Simulation summary

| crystal | space group | functional | result | observed |
|---|---|---|---|---|
| delta-Y2S3 | P21/m | optB86b-vdW | cell parameter a 10.152 Å; unit-cell edge length b 4.002 Å; c 17.536 Å; beta 98.66 ° | - |
| zinc-blende HgSe | F-43m | DFT-PBE | cell parameter a 6.264 Å | a = 6.084 Å (zincblende, 298 K) |
| CaMgSi | Pnma | OFR2 | cell parameter a 7.414 Å; unit-cell edge length b 4.390 Å; c 8.244 Å | a = 7.475, b = 4.427, c = 8.315 Å (296 K, diffraction, on the paper's own axes) |
| A15 Nb3Au | - | B3LYP | cell parameter a 5.271 Å | a = 5.202 Å (A15) |
| Ga2SnGeS6 | Fdd2 | BLYP | cell parameter a 7.512 Å; unit-cell edge length b 47.519 Å; c 12.454 Å | a = 7.229, b = 45.366, c = 11.607 Å (298 K, diffraction, on the paper's own axes) |
| chalcopyrite TlCuSe2 | - | r2SCAN+D3 | cell parameter a 5.857 Å; c 11.774 Å | a = 5.83, c = 11.6 Å (chalcopyrite, 298 K) |
| Ag2Nb(S2)(P2S6) | Pnma | vdW-DF-cx | cell parameter a 12.094 Å; unit-cell edge length b 26.502 Å; c 6.705 Å | a = 12.219, b = 26.372, c = 6.752 Å (diffraction, on the paper's own axes) |
| BaTm2CuO5 | Pnma | DFT-r2SCAN | cell parameter a 12.007 Å; unit-cell edge length b 5.594 Å; c 7.043 Å | a = 12.095, b = 5.6, c = 7.06 Å (diffraction, on the paper's own axes) |
| tetragonal NdVO4 | - | AM05 | cell parameter a 7.355 Å; c 6.389 Å | a = 7.31, c = 6.42 Å (ZrSiO4 type) |
| α-ThSi2-type LaSi2 | I41/amd | r2SCAN+D4 | cell parameter a 4.359 Å; c 13.650 Å | a = 4.27, c = 13.74 Å (ThSi2 type) |
| Y5Si3 | P63/mcm | rVV10 | cell parameter a 8.474 Å; c 6.393 Å | a = 8.409, c = 6.342 Å (polycrystal, powder X-ray diffraction) |
| chalcostibite CuSbS2 | - | r2SCAN+rVV10 | cell parameter a 6.045 Å; unit-cell edge length b 3.772 Å; c 14.409 Å | a = 6.016, b = 3.797, c = 14.499 Å (diffraction, on the paper's own axes) |